Computed values

Task: estimate the GFN1-xTB (tight binding) result for Nb2ZrSnS8 (space group P3m1, No. 156) (-0.8% (0001) biaxial strain) (remark: doubtful: it relaxed to a cell whose proportions differ from the given one's by over 8%).
Answer: volume 17.5 Å³/atom

Q: What does rVV10 give for GeBi3SbTe7 (space group P3m1, No. 156) (-2.25% (0001) biaxial strain)?
A: The strain normal to the (0001) plane is 2.458 %.

Task: estimate the PBE+D3(BJ) result for W3MoS8 (space group R3m, No. 160).
Answer: lowest optical phonon at the zone centre (negative if imaginary) 130.8 cm⁻¹, mean electronic relative permittivity 12.08 and long-wavelength refractive index (mean over directions) 3.476

Task: estimate the GGA-PBE result for AlBi3O6 (space group R3, No. 146).
Answer: lowest optical phonon at the zone centre (negative if imaginary) 70.78 cm⁻¹

Q: What does LDA give for an isolated sheet of ReWS4 (in-plane uniaxial ε = -1%, ⊥ shortest lattice translation)?
A: The density of states within about 0.2 eV of the Fermi level is 0.473 states/eV per atom, the energy relative to the unstrained cell is 1.059 meV/atom and the uniaxial stress, positive in tension is -0.941 N/m.

Q: What does GGA-PBEsol give for Ag4SeTe (space group Pc, No. 7) (at p = 1 GPa)?
A: The volume is 20.4 Å³/atom.

Q: What does LDA give for Ga3Sc3YN7 (space group R3m, No. 160)?
A: The volume is 10.6 Å³/atom.

Experiment gives Si0.5Ge0.5 (diamond-type random alloy, Fd-3m) a highest zone-centre phonon of 490 cm⁻¹ (film, 300 K, Raman scattering).
Task: estimate the LDA result for SiGe (space group R-3m, No. 166) (+1% (10-10) biaxial strain) (remark: without LO-TO splitting).
Answer: highest zone-center phonon 482 cm-1

Q: What does r²SCAN give for gamma-titanium monohydride (space group P4_2/mmc, No. 131) (-2.4% (001) biaxial strain)?
A: The mean Fermi velocity is 2.801 10⁵ m/s and the mean in-plane stress, positive in tension is -5.299 GPa.

Task: estimate the GGA-PBE result for TaZrSi2 (space group Pmmm, No. 47).
Answer: volume 17.0 Å³/atom

Task: estimate the GGA-PBE result for an isolated sheet of As2Se3 (diarsenic triselenide).
Answer: formation energy -0.11 eV/atom

Task: estimate the GGA-PBE result for Ga5InN6 (space group R3, No. 146) (+1.6% equibiaxial strain in (11-20), other strain components zero).
Answer: hole mass (harmonic mean over directions) 0.292 m_e, energy relative to the unstrained cell 7.142 meV/atom and mean in-plane stress, positive in tension 5.734 GPa